DFT results

formula	symmetry	case	method	electron affinity [eV]	measured
tetragonal Al2BiS4 (100) surface	P4/nnc	2 S termination above BiAl2, from the bulk band edges	HSE06 hybrid DFT	3.80	-
tetradymite-type Sb2Te2Se (01-111) surface	-	Te termination above Sb, from the bulk band edges	HSE06 hybrid DFT	4.27	-
monoclinic Ca2Ba3Si2N6 (110) surface	C2/c	N termination above Ba, from the bulk band edges	r2SCAN meta-GGA	0.20	-
cubic BeCd3Se4 (100) surface	P-43m	half a layer of Cd termination above 2 Se, from the bulk band edges	r²SCAN+rVV10	4.02	-
FeC6H2O4N2·2H2O	P-1	(010) surface, ending in H over O, H and O, from the bulk band edges	r²SCAN+rVV10	4.44	-
Sr2MnMoO6	I4/m	(101) surface, ending in half a plane of Mn over O, from the bulk band edges	r²SCAN+U	2.35	-
monoclinic VSrN2 (100) surface	P2_1/c	Sr termination above N, from the bulk band edges	HSE06 hybrid DFT	0.26	-
Cs3CdCl5	I4/mcm	(100) surface, ending in Cs (out of CsCl2) over 2 Cl (out of CsCl2) and CsCdCl, from the bulk band edges	HSE06 hybrid DFT	0.18	-
orthorhombic Au2SrSiSe4 (001) surface	I222	2 Se termination above SrAu2Si, from the bulk band edges	r²SCAN+rVV10	4.51	-
orthorhombic Ni2Ca3O7 (110) surface	Cmc2_1	O (out of CaO) termination above Ca (out of CaO) and O, from the bulk band edges	HSE06 hybrid DFT	5.95	-
SrV3O8	C2/m	(101) surface, ending in 2 O over 2 O and V, from the bulk band edges	HSE06 hybrid DFT	5.22	-
orthorhombic Ba3As4 (100) surface	Fdd2	As termination above As and 3 Ba, from the bulk band edges	HSE06 hybrid DFT	2.37	-
orthorhombic VMnCuO4 (010) surface	Cmcm	half a layer of O termination above Cu, V, 2 O, 2 Mn, 2 O, V, Cu and 4 O, from the bulk band edges	HSE06 hybrid DFT	4.09	-
β-tin selenide (111) surface	-	SnSe termination above SnSe, from the bulk band edges	r²SCAN+rVV10	4.29	SnSe (orthorhombic (GeS-type, Pnma)): electron affinity 4.03 eV ((100) face, photoemission plus optical absorption)
monoclinic antimony pentafluoride (110) surface	C2/c	F termination above F, F, F and F, from the bulk band edges	HSE06 hybrid DFT	5.81	-
trigonal MgSr2H6 (01-11) surface	P-3m1	2 H termination above H, from the bulk band edges	HSE06 hybrid DFT	1.64	-